First-principles data

Task: estimate the PBEsol result for cubic ruthenium monosilicide in P2₁3, no. 198 (fixed CoSi cell).
Answer: average nearest-neighbor distance ⟨dNN⟩ 2.273 Å and average Ru-site bond length (13 nearest neighbors) 2.508 Å

Task: estimate the PBE+rVV10L result for tetragonal Ca₂TiGeAs₄ in I-4, no. 82 (remark: doubtful).
Answer: density of states N(E) averaged over approximately EF ± 0.2 eV 0.099 states/eV per atom

Q: What does LAK give for orthorhombic Ni₃Zn₃GaSb in Amm2, no. 38 (under 4 GPa)?
A: The density of states N(E) averaged over approximately EF ± 0.2 eV is 0.369 states/eV per atom.

Q: What does PBEsol give for rhombohedral ScInGa₂O₆ in R3, no. 146 ((0001) plane strained biaxially by +0.75%)?
A: The lattice parameter a is 5.225 Å, the cell length c is 13.91 Å, the mass density is 5.985 g/cm³, the average nearest-neighbor distance ⟨dNN⟩ is 1.984 Å, the shortest Sc–X distance (X in the first shell) is 2.051 Å and the longest Sc–neighbour distance in the first coordination sphere is 2.191 Å.

Q: What does PET-OMAD-S+D3(BJ) (machine-learned potential) give for Cs2SnI6 in Fm-3m (+2% uniaxial strain along [001]) (remark: without LO-TO splitting)?
A: The highest phonon wavenumber at q = 0 (without LO–TO splitting) is 168 1/cm.

Task: estimate the PET-MAD-S 1.6+D3(BJ) (machine-learned potential) result for BaPbSr2Hf4O12 in I4/mmm (at 5 GPa).
Answer: volume 13.6 Å3/atom

Task: estimate the PBEsol result for Ag3PS3 in R3c.
Answer: electron effective mass m* 0.45 m_0

Task: estimate the PBEsol result for orthorhombic SrCuOS in Cmcm, no. 63.
Answer: lattice parameter a 4.017 Å, lattice parameter b 17.60 Å, cell length c 4.158 Å, mass density 4.501 g/cm³ and average nearest-neighbor distance ⟨dNN⟩ 2.136 Å

Q: What does PBE give for CdZnS2 in Cm (remark: doubtful: it includes the strain energy of another functional's geometry)?
A: The formation energy per atom is -0.72 eV atom⁻¹.

Task: estimate the PET-OMat-S+D3(BJ) (machine-learned potential) result for trigonal sulfur in P3₁21, no. 152.
Answer: single-crystal elastic constant C44 14.62 GPa and Voigt-Reuss-Hill Poisson ratio ν_VRH 0.207
In the lab, S (amorphous, glassy) shows a Poisson's ratio of 0.379 (273 K).

Q: What does PBEsol give for hexagonal Zr₃Al₃C₅ in P6₃/mmc, no. 194 ((10-10) plane strained biaxially by -1.5%)?
A: The density of states N(E) averaged over approximately EF ± 0.4 eV is 0.095 states/eV per atom, the E_strained − E_unstrained is 8.083 meV atom⁻¹ and the average in-plane normal stress (+ tensile, − compressive) is -7.025 GPa.

Q: What does MACE-MPA-0+D3(BJ) (machine-learned potential) give for tetragonal scandium aluminate in I4/mcm, no. 140?
A: The volume is 9.4 Å3/atom.
As measured, ScAlO3 (Pnma) has a volume of 9.30 Å³/atom (diffraction).

Q: What does PBEsol give for BiOBr in Pnma (+0.75% biaxial strain in the (001) plane)?
A: The volume is 21.7 Å3/atom.
In the lab, unstrained BiOBr (P4/nmm) shows a volume of 20.64 Å³/atom (diffraction).

Task: estimate the PBE result for TaTi3Si2Ge2 in Pmmm (-4.5% biaxial strain in the (100) plane).
Answer: volume 15.1 Å3/atom

Task: estimate the PBE result for tetragonal PbPtHfO₄ in I4mm, no. 107 (remark: doubtful: it includes the strain energy of another functional's geometry).
Answer: formation energy per atom -1.41 eV atom⁻¹

Task: estimate the PBE result for cubic BaSnN₃ in Pm-3m, no. 221 (under 6 GPa).
Answer: minimum optical phonon frequency ω_min at the Γ point (imaginary modes negative) 122.2 1/cm